First-principles data

r2SCAN run on C2Nb3P2Zr (space group P3m1, No. 156) (remark: without LO-TO splitting) finished: highest Γ-point phonon frequency = 588 cm⁻¹
r2SCAN run on Fe3S4 (space group Fd-3m), at 5 GPa (remark: doubtful) finished: atomic volume = 15.1 Å³/atom [lab value: Fe3S4 (R-3m) at ambient pressure: volume 17.13 Å³/atom (diffraction)]
r2SCAN run on tungsten triselenide (space group Pm-3m, No. 221) finished: lattice parameter a = 4.920 Å, ρ_calc = 5.867 g/cm3, avg. NN distance rNN = 2.460 Å, minimum first-shell coordination distance d_min of W = 2.460 Å, longest W–neighbour distance in the first coordination sphere = 2.460 Å
Tersoff (force field) run on 33R-silicon carbide, biaxial ε∥ = +0.5%, (11-20) plane finished: strain-induced change in total energy = 0.861 meV per atom, mean in-plane stress σ∥ (positive = tensile) = 2.793 GPa
RPA@r2SCAN run on CaMgSe2 (space group P-4m2, No. 115) finished: ΔE_mix vs. F-43m MgSe and F-43m CaSe = 34.03 meV per atom
r2SCAN+rVV10 run on PtSSe5Sn2 (space group P3m1, No. 156), pressure: 6 GPa finished: theoretical electronic band gap = 0.00 eV
r2SCAN run on Bi2Mg2Sr (space group P-3m1, No. 164) finished: theoretical electronic band gap = 1.10 eV
PBEsol run on Ba2AlInO5 (space group Fmm2) finished: mean high-frequency relative permittivity = 4.353, direction-averaged n(0) = 2.086
PET-MAD-S 1.6 (machine-learned potential) run on Hg4S2SeTe (space group I-4, No. 82) finished: arithmetic mean of the Voigt and Reuss shear moduli = 13.06 GPa, VRH-averaged elastic modulus E = 35.95 GPa, elastic stiffness coefficient c11 = 57.12 GPa, elastic stiffness coefficient c12 = 43.94 GPa, elastic stiffness coefficient c13 = 44.03 GPa, elastic stiffness coefficient c33 = 57.86 GPa
PET-OMAD-S (machine-learned potential) run on Bi3Lu2Sc4Te3 (space group C2/m, No. 12) finished: formation enthalpy = -0.93 eV per atom
r2SCAN+SOC run on Pt3V (space group Pm-3m, No. 221) (remark: doubtful) finished: magnetic moment per atom = 0.34 μ_B/atom [lab value: saturation moment per atom 0.0253 μB (Cu3Au type, atomically ordered)]
PBEsol run on Ga2SeSi (space group I-42d, No. 122) finished: lowest Γ-point phonon frequency excluding acoustic modes (imaginary reported as negative) = 66.04 cm⁻¹, lattice thermal conductivity (κxx + κyy + κzz)/3 at room temperature = 11.38 W/(m K), lattice thermal conductivity perpendicular to the c axis at room temperature = 11.83 W/(m K), c-axis κ_lat at room temperature = 10.48 W/(m K), average lattice thermal conductivity of the isotopically pure crystal at room temperature = 11.78 W/(m K)
r2SCAN run on Pb3MgSe4 (space group P4/mmm) finished: me* = 0.16 mₑ
PBEsol+D3 run on Ba3GeS5 (space group P-43m) finished: hole effective mass (harmonic mean over directions) = 0.834 mₑ
r2SCAN run on Ag4H5Li (space group I4/m, No. 87), in the unit cell of LiAg4F5 (remark: without LO-TO splitting) finished: highest Γ-point phonon frequency = 1146 cm⁻¹
optB88-vdW run on BaAg2Sn2 (space group I4/mmm), +0.75% biaxial strain in the (100) plane finished: atomic volume = 28.8 Å³/atom [lab value: unstrained BaAg2Sn2 (I4/mmm): volume 26.26 Å³/atom (diffraction)]
PBEsol run on CaHfIr (space group P4/nmm) finished: D(E) averaged from about 0.2 eV below to about 0.2 eV above EF = 1.044 states/eV per atom, arithmetic mean of the Voigt and Reuss shear moduli = 19.58 GPa, VRH-averaged elastic modulus E = 54.05 GPa, elastic stiffness coefficient c11 = 121.9 GPa, elastic stiffness coefficient c12 = 72.27 GPa, elastic stiffness coefficient c13 = 57.59 GPa
PBEsol run on Cs2PuCl6 (space group P-3m1), +1.6% biaxial strain in the (11-20) plane finished: atomic volume = 32.2 Å³/atom [lab value: unstrained Cs2PuCl6 (P-3m1): volume 32.26 Å³/atom (diffraction)]
PBEsol run on Hf2InMo (space group P4/mmm, No. 123) finished: lowest Γ-point phonon frequency excluding acoustic modes (imaginary reported as negative) = 92.25 cm⁻¹
SOGGA11 run on AlGeKO4 (space group I-4, No. 82) finished: theoretical electronic band gap = 4.44 eV
MEAM (force field) run on CSi5 (space group P-6m2, No. 187), -1% [1-100] uniaxial strain finished: lowest Γ-point phonon frequency excluding acoustic modes (imaginary reported as negative) = 72.93 cm⁻¹
r2SCAN run on KNaScTe4Y (space group P2/m, No. 10) (remark: doubtful) finished: mean high-frequency relative permittivity = 6.719, direction-averaged n(0) = 2.592
HSE06 run on Au2Si2Y (space group I4/mmm, No. 139) finished: lowest Γ-point phonon frequency excluding acoustic modes (imaginary reported as negative) = 51.26 cm⁻¹
r2SCAN+rVV10 run on Heusler MnPd2Ge (space group Fm-3m) finished: formation enthalpy = -0.46 eV per atom
WC run on ordered Sn0.5Ge0.5 (space group F-43m, No. 216), pressure: 2 GPa finished: atomic volume = 27.5 Å³/atom
HSE06 run on AuFe2Zn (space group P4/mmm, No. 123) (remark: without LO-TO splitting) finished: highest Γ-point phonon frequency = 235 cm⁻¹
HSE06 run on Ga2AlP2As (space group Imm2), +3% biaxial strain in the (010) plane finished: theoretical electronic band gap = 1.98 eV
HSE06 run on lithium zinc phosphate (space group I-4, No. 82) finished: me* = 0.53 mₑ
HSE06 run on Zn3Te2O (space group Cmc21) finished: theoretical electronic band gap = 1.46 eV
HSE06 run on Ca2Co3Cu (space group R-3m, No. 166) finished: magnetic moment per atom = 0.74 μ_B/atom
PBEsol run on Ca3PbSn2Te6 (space group C2/m, No. 12) finished: formation enthalpy = -0.98 eV per atom
r2SCAN run on As2Au2CaSr (space group Imm2, No. 44) finished: ρ_calc = 7.869 g/cm3, avg. NN distance rNN = 2.793 Å, lattice parameter a = 4.451 Å, lattice parameter b = 16.52 Å, c = 7.707 Å, average distance d_avg from Sr to the 12 nearest atoms = 3.306 Å